rutile GeO₂ (space group No. 136) / r2SCAN+D4 / heat of formation: -1.88 eV per atom [experiment: formation enthalpy -580.2 kJ/mol (crII, 298.15 K)]
Ni3S4 (space group Fd-3m) / MACE-MPA-0 (a learned potential that was trained on PBE), at its own relaxed structure and not DFT's / heat of formation: -0.37 eV per atom [experiment: formation enthalpy -301.11 kJ/mol, or -0.44583 eV/atom (298 K)]
monoclinic GeIn₂Na₂S₆ (space group No. 9) / revPBE+D3 / heat of formation: -0.80 eV per atom
CeRu2Si2 (space group I4/mmm) / vdW-DF-cx / heat of formation: -0.84 eV per atom
cubic AuNb₃ (space group No. 223) / LAK / heat of formation: -0.09 eV per atom
tetragonal C₂La (space group No. 139) / vdW-DF2 / heat of formation: -0.41 eV per atom [experiment: formation enthalpy -0.246 eV/atom (298 K)]
beta-Ga2Se3 (space group Cc) / OFR2 / heat of formation: -0.62 eV per atom [experiment: Ga2Se3 (phase not stated): formation enthalpy -406 kJ/mol (298 K, emf cell)]
Tl2TeI6 (space group P21/c) / vdW-DF-cx / heat of formation: -0.36 eV per atom
AlB2-type B₂Mg, based on the r2SCAN crystal structure / RPA / heat of formation: -0.18 eV per atom [experiment: formation enthalpy -51.5 kJ/mol (calorimetry)]
inverse spinel Fe₂MgO₄ (space group No. 74) / r²SCAN / heat of formation: -2.09 eV per atom [experiment: Fe2MgO4 (Fd-3m): formation enthalpy -349.9 kcal/mol (298 K)]
hexagonal Pb₃Zr₅ (space group No. 193) / revPBE+D3 / heat of formation: -0.31 eV per atom [experiment: formation enthalpy -404.8 kJ/mol (high-temperature direct synthesis calorimetry)]
thiospinel CuS₄V₂ / SCAN / heat of formation: -0.99 eV per atom
tetragonal Ba₉O₃₀SrTi₁₀ (space group No. 75) / revPBE / heat of formation: -2.93 eV per atom
rock salt HfN (space group No. 225) / RPBE / heat of formation: -1.46 eV per atom [experiment: formation enthalpy -88.2 kcal/mol (B1, 298 K)]
alpha-WB (space group I41/amd) / LAK / heat of formation: -0.32 eV per atom [experiment: formation enthalpy -63 kJ/mol (α, tetragonal Bg α-MoB-type, 298 K)]
galena (PbS) / HSE06+D3 / heat of formation: -0.60 eV per atom [experiment: formation enthalpy -24 kcal/mol (galena, 298 K)]